Relaxed structures from a DFT study of Au on Pb's site in PbSe (Fm-3m)

They can include metastable forms and reference structures, such as a clean host or a free molecule. Learned potentials proposed many of the starting structures, and made any amorphous part.

A periodic cell (AuPb26Se27, charge -1), relaxed in r2SCAN+rVV10:
54
Lattice="9.2109 0 -9.2109 0 9.2109 -9.2109 9.2109 9.2109 0" pbc="T T T"
Pb 12.252 12.257 -18.407
Pb 6.201 9.216 -15.404
Pb 12.281 9.225 -15.362
Se 12.269 12.296 -15.361
Se 15.341 15.345 -15.377
Se 9.197 9.223 -15.285
Pb 12.295 15.371 -15.343
Pb 9.189 9.219 -12.354
Se 9.187 6.137 -12.283
Pb 6.15 6.153 -12.283
Pb 12.281 6.16 -12.264
Se 6.098 9.214 -12.316
Se 12.278 9.216 -12.307
Pb 6.149 12.28 -12.28
Se 9.186 12.296 -12.291
Pb 12.28 12.28 -12.267
Se 15.329 12.292 -12.303
Se 12.257 15.353 -12.287
Pb 9.21 3.031 -12.239
Au 0.17 9.176 -9.334
Se 9.207 2.535 -9.236
Pb 6.226 3.012 -9.22
Se 6.144 6.136 -9.234
Se 12.248 6.148 -9.22
Pb 3.062 6.187 -9.197
Pb 9.224 6.261 -9.215
Se 3.156 9.224 -9.201
Pb 6.096 9.217 -9.245
Se 9.191 9.231 -9.229
Pb 12.342 9.225 -9.18
Se 15.259 9.215 -9.228
Pb 9.229 12.223 -9.211
Se 6.135 12.29 -9.233
Se 12.251 12.299 -9.219
Pb 6.212 15.412 -9.214
Se 9.203 15.822 -9.237
Pb 9.232 3.027 -6.21
Se 6.13 3.083 -6.164
Se 3.055 6.143 -6.151
Se 9.199 6.142 -6.178
Pb 0.019 6.204 -6.191
Pb 6.162 12.272 -6.151
Se 9.197 12.301 -6.174
Pb 3.08 3.072 -6.133
Pb 6.165 6.166 -6.148
Se 6.108 9.217 -6.14
Pb 9.253 9.224 -6.106
Se 12.29 9.219 -6.123
Se 9.171 9.213 -3.177
Se 3.045 3.081 -3.076
Se 6.119 6.138 -3.087
Pb 6.16 9.22 -3.064
Pb 3.02 0.01 -3.011
Pb 9.214 6.181 -3.042

A periodic cell (AuPb26Se27, charge +1), relaxed in HSE06:
54
Lattice="9.2109 0 -9.2109 0 9.2109 -9.2109 9.2109 9.2109 0" pbc="T T T"
Se 9.236 9.214 -15.897
Pb 15.37 12.313 -15.356
Pb 12.294 15.333 -15.351
Se 15.359 15.377 -15.379
Pb 6.137 9.213 -15.335
Se 12.294 12.265 -15.349
Se 9.192 6.166 -12.314
Se 6.128 9.209 -12.284
Se 9.199 12.255 -12.304
Pb 12.28 12.313 -12.275
Se 15.335 12.261 -12.299
Pb 15.358 15.335 -12.278
Se 12.257 15.377 -12.282
Pb 9.212 3.123 -12.216
Pb 9.237 9.213 -12.208
Se 12.218 9.21 -12.245
Pb 9.213 15.302 -12.215
Pb 6.216 3.123 -9.216
Pb 12.228 3.119 -9.205
Se 9.211 3.232 -9.216
Pb 9.217 6.086 -9.21
Se 6.112 6.167 -9.233
Se 12.291 6.165 -9.217
Se 2.551 9.214 -9.205
Pb 6.199 9.213 -9.193
Se 9.218 9.213 -9.208
Pb 12.238 9.214 -9.225
Se 15.878 9.207 -9.241
Se 6.123 12.253 -9.227
Pb 9.222 12.339 -9.205
Se 12.296 12.255 -9.211
Se 9.204 15.186 -9.224
Pb 6.216 15.3 -9.215
Pb 12.218 15.303 -9.203
Se 6.155 3.042 -6.162
Pb 9.229 3.118 -6.2
Se 6.195 9.21 -6.2
Pb 9.2 9.215 -6.189
Se 12.282 9.211 -6.162
Pb 9.23 15.305 -6.211
Pb 3.082 3.092 -6.142
Pb 6.16 6.113 -6.143
Se 3.075 6.159 -6.146
Se 9.214 6.164 -6.133
Pb 3.075 9.213 -6.146
Se 9.221 12.256 -6.129
Pb 3.092 0.002 -3.09
Se 3.053 3.043 -3.065
Pb 6.148 3.091 -3.067
Pb 3.071 6.113 -3.063
Se 6.118 6.156 -3.095
Pb 6.15 9.213 -3.067
Se 9.183 9.207 -2.558
Au 9.213 9.206 -0.014

A periodic cell (AuPb26Se27, net moment 1 μB), relaxed in HSE06:
54
Lattice="9.2109 0 -9.2109 0 9.2109 -9.2109 9.2109 9.2109 0" pbc="T T T"
Se 9.246 9.213 -15.755
Pb 6.171 9.214 -15.372
Se 12.284 12.273 -15.355
Pb 12.289 15.344 -15.353
Se 15.351 15.361 -15.371
Pb 6.156 6.131 -12.271
Pb 12.273 6.14 -12.262
Se 9.194 6.154 -12.317
Pb 3.063 9.213 -12.26
Se 6.144 9.207 -12.276
Pb 9.219 9.208 -12.257
Se 12.236 9.21 -12.262
Pb 6.154 12.292 -12.275
Se 9.199 12.264 -12.312
Pb 12.278 12.287 -12.263
Se 15.337 12.27 -12.299
Se 12.266 15.362 -12.29
Pb 9.216 3.092 -12.215
Pb 9.217 15.335 -12.223
Se 15.711 9.21 -9.258
Pb 6.214 3.093 -9.211
Pb 12.235 3.088 -9.201
Se 9.209 3.199 -9.219
Pb 9.218 6.091 -9.209
Se 6.111 6.154 -9.234
Se 12.291 6.153 -9.219
Se 2.704 9.213 -9.191
Pb 6.149 9.206 -9.209
Se 9.213 9.212 -9.217
Pb 12.301 9.216 -9.208
Se 6.117 12.264 -9.229
Pb 9.229 12.33 -9.2
Se 12.298 12.266 -9.216
Se 9.203 15.219 -9.225
Pb 6.208 15.335 -9.211
Pb 12.233 15.339 -9.202
Se 6.145 3.059 -6.161
Pb 9.229 3.088 -6.196
Pb 6.171 6.141 -6.155
Se 6.172 9.209 -6.185
Se 12.261 9.21 -6.17
Pb 9.229 15.34 -6.199
Pb 3.082 3.082 -6.141
Se 3.07 6.15 -6.147
Se 9.211 6.152 -6.133
Pb 3.084 9.214 -6.139
Pb 9.217 9.214 -6.14
Pb 6.168 12.283 -6.149
Se 9.214 12.265 -6.128
Se 3.056 3.058 -3.074
Se 6.121 6.149 -3.094
Pb 6.145 9.215 -3.076
Se 9.17 9.21 -2.701
Au 9.211 9.211 -0.012

A periodic cell (AuPb26Se27, charge -1), relaxed in HSE06:
54
Lattice="9.2109 0 -9.2109 0 9.2109 -9.2109 9.2109 9.2109 0" pbc="T T T"
Pb 18.349 15.375 -15.433
Pb 12.188 9.204 -15.268
Se 12.285 12.296 -15.269
Se 15.357 15.349 -15.275
Se 9.193 9.215 -15.235
Pb 12.199 6.126 -12.282
Pb 9.175 9.207 -12.316
Pb 12.199 12.284 -12.28
Pb 18.351 12.268 -12.28
Pb 15.305 15.334 -12.295
Se 9.22 6.122 -12.219
Se 6.138 9.218 -12.232
Se 12.26 9.22 -12.205
Pb 15.279 9.205 -12.215
Se 9.22 12.312 -12.218
Se 15.357 12.299 -12.205
Se 12.307 15.36 -12.22
Au 1.028 9.229 -10.176
Se 9.235 3.11 -9.154
Pb 12.203 3.061 -9.226
Pb 9.161 6.056 -9.234
Pb 15.351 6.167 -9.22
Pb 6.261 9.203 -9.233
Pb 12.332 9.208 -9.185
Se 15.279 9.213 -9.157
Pb 15.353 12.242 -9.219
Pb 9.168 12.358 -9.229
Se 9.231 15.309 -9.155
Pb 12.195 15.359 -9.227
Se 6.16 6.128 -9.138
Se 12.314 6.119 -9.142
Se 9.196 9.211 -9.138
Se 6.16 12.304 -9.138
Se 12.313 12.312 -9.142
Se 3.172 9.218 -8.992
Pb 9.14 3.034 -6.22
Pb 12.208 6.117 -6.172
Pb 6.081 6.162 -6.169
Pb 9.219 9.208 -6.239
Pb 15.395 9.203 -6.215
Pb 6.081 12.246 -6.169
Pb 12.212 12.292 -6.171
Se 6.146 3.085 -6.065
Se 3.077 6.135 -6.058
Se 9.219 6.126 -6.065
Se 12.291 9.217 -6.099
Se 9.217 12.306 -6.067
Se 6.112 9.216 -6.049
Pb 12.363 9.205 -3.167
Pb 6.095 3.079 -3.082
Pb 9.139 6.147 -3.068
Se 9.057 9.215 -3.11
Se 3.096 3.076 -3.009
Se 6.147 6.135 -2.993

A periodic cell (AuPb26Se27, net moment 1 μB), relaxed in HSE06:
54
Lattice="9.2109 0 -9.2109 0 9.2109 -9.2109 9.2109 9.2109 0" pbc="T T T"
Pb 18.366 15.398 -15.414
Se 9.195 9.214 -15.256
Pb 12.2 9.206 -15.264
Se 12.288 12.31 -15.265
Se 15.366 15.331 -15.29
Pb 12.214 6.141 -12.277
Pb 9.161 9.21 -12.314
Pb 18.342 12.248 -12.285
Pb 12.205 12.273 -12.282
Pb 15.309 15.352 -12.288
Se 9.217 6.107 -12.21
Se 6.139 9.215 -12.229
Se 12.254 9.217 -12.216
Pb 15.275 9.206 -12.225
Se 9.215 12.331 -12.216
Se 15.345 12.313 -12.212
Se 12.292 15.351 -12.213
Au 1.041 9.229 -10.194
Pb 12.21 3.042 -9.215
Se 9.224 3.148 -9.157
Pb 9.166 6.089 -9.219
Pb 15.344 6.184 -9.22
Pb 6.254 9.205 -9.237
Pb 12.324 9.207 -9.179
Se 15.293 9.211 -9.162
Pb 15.339 12.222 -9.223
Pb 9.165 12.325 -9.224
Se 9.228 15.273 -9.151
Pb 12.21 15.377 -9.209
Se 6.164 6.113 -9.146
Se 12.308 6.102 -9.141
Se 9.18 9.21 -9.137
Se 6.159 12.317 -9.147
Se 12.304 12.325 -9.144
Se 3.17 9.215 -8.991
Pb 9.15 3.016 -6.208
Pb 12.219 6.131 -6.159
Pb 6.091 6.192 -6.159
Pb 9.216 9.208 -6.234
Pb 15.399 9.205 -6.207
Pb 6.083 12.217 -6.167
Pb 12.217 12.282 -6.166
Se 6.153 3.101 -6.078
Se 3.081 6.122 -6.052
Se 9.225 6.112 -6.068
Se 6.111 9.214 -6.063
Se 12.275 9.216 -6.108
Se 9.223 12.319 -6.074
Pb 12.377 9.206 -3.172
Pb 6.095 3.062 -3.083
Pb 9.137 6.171 -3.066
Se 9.055 9.217 -3.116
Se 3.081 3.083 -3.005
Se 6.137 6.117 -2.998

A periodic cell (AuPb26Se27, charge +1), relaxed in DD-RSH-CAM:
54
Lattice="9.2109 0 -9.2109 0 9.2109 -9.2109 9.2109 9.2109 0" pbc="T T T"
Se 9.242 9.214 -15.871
Pb 15.371 12.311 -15.357
Pb 12.295 15.335 -15.351
Se 15.359 15.38 -15.379
Pb 6.14 9.213 -15.338
Se 12.296 12.265 -15.347
Se 9.191 6.166 -12.314
Se 6.131 9.209 -12.28
Se 9.199 12.255 -12.305
Pb 12.279 12.311 -12.275
Se 15.335 12.26 -12.299
Pb 15.356 15.336 -12.28
Se 12.257 15.379 -12.282
Pb 9.211 3.118 -12.217
Pb 9.236 9.213 -12.233
Se 12.217 9.21 -12.245
Pb 9.211 15.307 -12.22
Pb 6.215 3.119 -9.217
Pb 12.229 3.115 -9.204
Se 9.212 3.22 -9.215
Pb 9.217 6.086 -9.21
Se 6.112 6.168 -9.234
Se 12.291 6.166 -9.217
Se 2.58 9.215 -9.197
Pb 6.176 9.212 -9.194
Se 9.218 9.21 -9.209
Pb 12.262 9.214 -9.226
Se 15.85 9.205 -9.246
Se 6.122 12.252 -9.227
Pb 9.222 12.335 -9.205
Se 12.298 12.254 -9.21
Se 9.203 15.201 -9.224
Pb 6.211 15.305 -9.216
Pb 12.221 15.308 -9.203
Se 6.156 3.04 -6.161
Pb 9.23 3.114 -6.199
Se 6.197 9.21 -6.2
Pb 9.201 9.215 -6.167
Se 12.279 9.211 -6.167
Pb 9.23 15.31 -6.207
Pb 3.083 3.091 -6.141
Pb 6.161 6.114 -6.144
Se 3.076 6.159 -6.145
Se 9.215 6.165 -6.133
Pb 3.083 9.213 -6.139
Se 9.223 12.255 -6.127
Pb 3.088 0.002 -3.087
Se 3.054 3.041 -3.065
Pb 6.146 3.089 -3.069
Pb 3.069 6.115 -3.063
Se 6.117 6.156 -3.096
Pb 6.14 9.213 -3.073
Se 9.178 9.206 -2.582
Au 9.214 9.21 -0.014

A periodic cell (AuPb26Se27, net moment 1 μB), relaxed in DD-RSH-CAM:
54
Lattice="9.2109 0 -9.2109 0 9.2109 -9.2109 9.2109 9.2109 0" pbc="T T T"
Se 9.248 9.213 -15.73
Pb 6.171 9.214 -15.371
Se 12.285 12.273 -15.354
Pb 12.289 15.345 -15.353
Se 15.351 15.362 -15.371
Pb 6.155 6.131 -12.272
Pb 12.273 6.14 -12.263
Se 9.194 6.152 -12.315
Pb 3.062 9.213 -12.261
Se 6.145 9.207 -12.274
Pb 9.22 9.208 -12.267
Se 12.235 9.21 -12.261
Pb 6.154 12.291 -12.276
Se 9.199 12.266 -12.31
Pb 12.278 12.286 -12.263
Se 15.337 12.27 -12.299
Se 12.267 15.363 -12.289
Pb 9.216 3.09 -12.219
Pb 9.217 15.337 -12.227
Se 15.686 9.21 -9.259
Pb 6.209 3.091 -9.211
Pb 12.239 3.086 -9.201
Se 9.209 3.192 -9.219
Pb 9.217 6.094 -9.21
Se 6.113 6.153 -9.234
Se 12.29 6.152 -9.219
Se 2.73 9.213 -9.189
Pb 6.14 9.206 -9.208
Se 9.213 9.212 -9.216
Pb 12.309 9.216 -9.21
Se 6.119 12.265 -9.229
Pb 9.229 12.328 -9.2
Se 12.297 12.267 -9.215
Se 9.203 15.226 -9.226
Pb 6.203 15.337 -9.211
Pb 12.237 15.341 -9.202
Se 6.145 3.058 -6.16
Pb 9.229 3.086 -6.191
Pb 6.17 6.141 -6.155
Se 6.173 9.209 -6.186
Se 12.26 9.21 -6.173
Pb 9.229 15.342 -6.195
Pb 3.082 3.082 -6.141
Se 3.071 6.15 -6.147
Se 9.211 6.151 -6.135
Pb 3.088 9.214 -6.135
Pb 9.215 9.214 -6.131
Pb 6.168 12.283 -6.148
Se 9.215 12.267 -6.129
Se 3.056 3.057 -3.074
Se 6.12 6.149 -3.095
Pb 6.141 9.215 -3.08
Se 9.17 9.21 -2.725
Au 9.211 9.211 -0.012

A periodic cell (AuPb26Se27, charge -1), relaxed in DD-RSH-CAM:
54
Lattice="9.2109 0 -9.2109 0 9.2109 -9.2109 9.2109 9.2109 0" pbc="T T T"
Pb 15.292 12.249 -15.376
Pb 18.35 15.378 -15.431
Pb 12.193 9.204 -15.279
Se 12.282 12.297 -15.272
Se 15.354 15.346 -15.277
Se 9.194 9.214 -15.246
Pb 12.202 6.127 -12.28
Pb 9.178 9.207 -12.314
Pb 12.202 12.284 -12.278
Pb 18.353 12.268 -12.28
Pb 15.306 15.336 -12.293
Se 9.217 6.123 -12.224
Se 6.133 9.218 -12.238
Se 12.263 9.219 -12.21
Pb 15.288 9.205 -12.217
Se 9.218 12.311 -12.223
Se 15.355 12.3 -12.208
Se 12.303 15.36 -12.221
Au 0.971 9.227 -10.121
Se 9.237 3.102 -9.157
Pb 12.21 3.061 -9.221
Pb 9.165 6.057 -9.234
Pb 15.355 6.17 -9.217
Pb 6.252 9.204 -9.232
Pb 12.331 9.208 -9.187
Se 15.29 9.213 -9.16
Pb 15.357 12.241 -9.216
Pb 9.172 12.357 -9.229
Se 9.232 15.319 -9.159
Pb 12.203 15.359 -9.222
Se 6.159 6.125 -9.14
Se 12.314 6.119 -9.144
Se 9.206 9.211 -9.147
Se 6.16 12.306 -9.141
Se 12.312 12.312 -9.144
Se 3.182 9.217 -9.007
Pb 9.142 3.033 -6.218
Pb 12.212 6.119 -6.168
Pb 6.082 6.16 -6.164
Pb 9.219 9.209 -6.23
Pb 15.394 9.204 -6.212
Pb 12.216 12.29 -6.167
Se 6.143 3.087 -6.067
Se 3.075 6.134 -6.061
Se 9.216 6.123 -6.07
Se 6.111 9.216 -6.051
Se 12.295 9.216 -6.095
Se 9.215 12.308 -6.071
Pb 12.349 9.206 -3.156
Pb 6.095 3.078 -3.08
Pb 9.141 6.147 -3.068
Se 9.069 9.215 -3.12
Se 3.092 3.075 -3.01
Se 6.145 6.134 -2.995

A periodic cell (AuPb26Se27, net moment 1 μB), relaxed in DD-RSH-CAM:
54
Lattice="9.2109 0 -9.2109 0 9.2109 -9.2109 9.2109 9.2109 0" pbc="T T T"
Pb 18.365 15.403 -15.418
Se 9.188 9.214 -15.274
Pb 12.196 9.206 -15.275
Se 12.289 12.31 -15.276
Se 15.364 15.337 -15.286
Pb 12.213 6.144 -12.27
Pb 9.18 9.208 -12.328
Pb 18.353 12.248 -12.283
Pb 12.207 12.27 -12.275
Pb 15.309 15.35 -12.29
Se 9.206 6.111 -12.219
Se 6.134 9.214 -12.248
Se 12.256 9.216 -12.212
Pb 15.284 9.207 -12.218
Se 9.204 12.325 -12.225
Se 15.349 12.31 -12.218
Se 12.292 15.351 -12.212
Au 0.944 9.219 -10.108
Pb 12.213 3.043 -9.215
Se 9.224 3.138 -9.159
Se 6.157 6.111 -9.151
Pb 9.171 6.084 -9.222
Pb 15.361 6.195 -9.208
Pb 6.24 9.204 -9.239
Se 9.193 9.212 -9.155
Pb 12.336 9.209 -9.188
Se 15.306 9.212 -9.164
Pb 15.353 12.216 -9.216
Se 6.151 12.319 -9.153
Pb 9.17 12.334 -9.225
Se 9.23 15.287 -9.153
Pb 12.216 15.375 -9.208
Se 12.31 6.106 -9.136
Se 12.305 12.321 -9.139
Se 3.162 9.214 -9.007
Pb 9.148 3.011 -6.214
Pb 6.097 6.176 -6.158
Pb 9.226 9.21 -6.224
Pb 15.404 9.205 -6.223
Pb 6.09 12.236 -6.164
Pb 12.225 12.277 -6.157
Se 6.151 3.095 -6.077
Se 3.081 6.12 -6.062
Se 9.223 6.11 -6.07
Pb 12.232 6.137 -6.149
Se 6.108 9.214 -6.058
Se 12.289 9.216 -6.103
Se 9.221 12.319 -6.076
Pb 12.349 9.208 -3.158
Pb 6.091 3.063 -3.085
Pb 9.151 6.172 -3.063
Se 9.056 9.216 -3.116
Se 3.079 3.082 -3.003
Se 6.14 6.119 -3.005
